HSE06 gives orthorhombic Sc3BiS6 in Pnma, orthorhombic a computed energy band gap of 2.3 eV. r2SCAN+rVV10 predicts that trigonal NbSeS in P-3m1, trigonal has a computed energy band gap of 0.0 eV. r2SCAN predicts that orthorhombic ZnBa2S3 in Pnma, orthorhombic has a computed energy band gap of 2.5 eV. When it is measured, the band gap is 3.18 eV (powder, optical absorption spectrum). r2SCAN+rVV10 predicts that orthorhombic BePrN in Cmcm, orthorhombic (remark: 4f levels left out) has a computed energy band gap of 0.0 eV. r2SCAN gives orthorhombic InNi2Sc2 in Cmmm, orthorhombic a computed energy band gap of 0.0 eV. HSE06 gives triclinic Ga4PtMg3Ag8F28 in P1, triclinic a computed energy band gap of 2.6 eV. HSE06 predicts that tetragonal ordered Mg0.25Hg0.75S in I-42m, tetragonal has a computed energy band gap of 1.4 eV. r2SCAN+rVV10 gives monoclinic In8Te12S3 in C2/c, monoclinic a computed energy band gap of 1.3 eV.